Formula  Space group  Case  Functional  Remark  Result  experiment
Al3NiRhRu  P4mm  -  DFT (PBE)  -  calculated E_g 0.00 eV  -
Ni2PdPtGe4  Pm  -1% uniaxial strain parallel to [001]  DFT (PBE)  -  electronic DOS in a window of about ±0.2 eV centered on the Fermi energy 0.298 states/eV per atom; strain energy 0.543 meV/atom; uniaxial stress σ (positive in tension) -1.138 GPa  -
In2GaAlSb4  Pmm2  -3% uniaxial strain along [010]  DFT (PBEsol)  -  strain energy 6.149 meV/atom; uniaxial stress σ (positive in tension) -2.057 GPa  -
FeLi2O2  P-3m1  lattice parameters set to Li2MnO2 values  DFT (PBE)  -  electronic DOS in a window of about ±0.2 eV centered on the Fermi energy 0.360 states/eV per atom; spin polarization near E_F -100 %; maximum spin magnetic moment on a single atom 3.544 μ_B  -
D022-TiGa3  I4/mmm  +1.6% biaxial strain in the (100) plane, other dimensions held  LAK  -  electronic DOS in a window of about ±0.2 eV centered on the Fermi energy 0.317 states/eV per atom; avg. Fermi velocity v_F 6.311 10⁵ m/s  -
Sr4ICl7  Pm  -  PET-OMat-S (machine-learned potential)  -  E_form -2.53 eV atom⁻¹  -
NbCrTe2O10  P4  -  DFT (PBE)  -  electronic DOS in a window of about ±0.4 eV centered on the Fermi energy 0.182 states/eV per atom  -
ordered Ge1.5Si1.5N4  C2  (010) biaxial strain, ε = -1.2%  DFT (PBE)  doubtful  hole effective mass m_h* harmonically averaged over directions 1.394 mₑ  -
KO3Cl  Pnma  +2.25% shear strain between [001] and [100]  DFT (PBE)  -  calculated minimum vertical band gap 5.572 eV  unstrained KO3Cl (P21/m): band gap = 8.0 eV (reflection and photoemission yield spectra)
Cu3Pd3Sb2  Pmm2  -  LAK  -  electronic DOS in a window of about ±0.2 eV centered on the Fermi energy 0.370 states/eV per atom  -
Pt2Pd4Si3  Amm2  -  DFT-LDA  doubtful: it includes the strain energy of another functional's geometry  E_form -0.76 eV atom⁻¹  -
ScInN2  P-3m1  -  DFT (PBE)  doubtful  average electronic part of the relative permittivity 10.28; directionally averaged long-wavelength refractive index 3.206  -
AlBP2  C2/m  at p = 4 GPa  optB88-vdW  -  electronic DOS in a window of about ±0.2 eV centered on the Fermi energy 0.250 states/eV per atom  -
B2NP  R3m  +1% biaxial strain in the (0001) plane  DFT-LDA  -  lowest zone-centre optic mode frequency (negative when imaginary) 291.2 cm⁻¹  -
CuIr  P63/mmc  -  DFT (PBEsol)  without LO-TO splitting  highest phonon wavenumber at q = 0 (without LO–TO splitting) 255 cm⁻¹  -
HfZrMo2N4  Pmm2  Pmm2 order with 62% unlike pairs  DFT (PBE)  -  electronic DOS in a window of about ±0.4 eV centered on the Fermi energy 0.327 states/eV per atom  -
Al2LuLaO6  I-42m  -  PET-OMat-S (machine-learned potential)  -  cell volume per atom 10.6 Å³ per atom  -
ordered Sn0.5Ge0.5Se2  Cmmm  -  DFT (PBE)  -  cell volume per atom 26.6 Å³ per atom  -
ordered AlAs0.25P0.75  P-43m  -  GW (G0W0 from PBE)  -  calculated minimum vertical band gap 1.924 eV  -
BaSrTi2O6  Fm-3m  -0.5% uniaxial strain along [110]  PET-OMAD-S (machine-learned potential)  -  strain energy 0.260 meV/atom; uniaxial stress σ (positive in tension) -1.390 GPa  -
AgInSeS  I212121  -  DFT (PBEsol)  -  E_form -0.40 eV atom⁻¹  -
hcp rhodium  -  +0.8% uniaxial strain parallel to [11-20]  DFT (PBE)  -  electronic DOS in a window of about ±0.2 eV centered on the Fermi energy 1.748 states/eV per atom; strain energy 0.797 meV/atom; uniaxial stress σ (positive in tension) 2.561 GPa  -
NiPdFe2  P3m1  at p = 15 GPa  DFT (PBEsol)  -  electronic DOS in a window of about ±0.2 eV centered on the Fermi energy 1.562 states/eV per atom; avg. Fermi velocity v_F 2.416 10⁵ m/s; spin polarization near E_F 7.19 %  -
TaMo3S6Se2  P3m1  -  DFT-LDA  -  electronic DOS in a window of about ±0.4 eV centered on the Fermi energy 0.181 states/eV per atom  -
Te11Se  C2  (001) biaxial strain, ε = -1%  DFT (PBEsol)  -  cell volume per atom 31.3 Å³ per atom  -
TiZn2  I4/mmm  -  r2SCAN meta-GGA  doubtful: it includes the strain energy of another functional's geometry  total energy with respect to the P63/mmc structure 7.24 meV/atom  -
defect chalcopyrite zinc indium selenide  -  +2.25% (001) biaxial strain, out-of-plane dimension fixed  r2SCAN meta-GGA  -  calculated E_g 1.45 eV  unstrained ZnIn2Se4 (I-4): band gap = 1.82 eV
W5Hf2N7  C2/m  -  DFT (PBE)  -  calculated density 15.14 g/cc; mean nearest-neighbor separation 2.178 angstrom; unit cell dimension a 10.41 angstrom; b lattice parameter 3.082 angstrom; unit-cell edge length c 9.447 angstrom; β (conventional cell) 95.91 degrees  -
ordered Hg0.5Zn0.5S0.75Se0.25  P3m1  -  r2SCAN meta-GGA  -  calculated density 6.249 g/cc; mean nearest-neighbor separation 2.439 angstrom; unit cell dimension a 4.028 angstrom; unit-cell edge length c 13.38 angstrom; avg. NN distance at the Hg site (4 neighbors) 2.540 angstrom  -
6R-CaSi2  R-3m  -  DFT (PBEsol)  -  electronic DOS in a window of about ±0.2 eV centered on the Fermi energy 0.176 states/eV per atom; Voigt–Reuss–Hill shear modulus 39.53 GPa; E_Hill 98.80 GPa; elastic modulus C11 133.2 GPa; elastic modulus C12 55.90 GPa; elastic modulus C13 34.75 GPa  -
Ta3Nb4N7  I4mm  -  PET-OMat-S (machine-learned potential)  -  Voigt–Reuss–Hill shear modulus 107.2 GPa; E_Hill 287.0 GPa; relative energy vs. the I4/mmm ordering with 57% heteroatomic pairs 4.053 meV/atom  -
Zr2GeSiO8  P-4m2  +3% biaxial strain in the (100) plane  DFT-LDA  -  cell volume per atom 24.6 Å³ per atom  -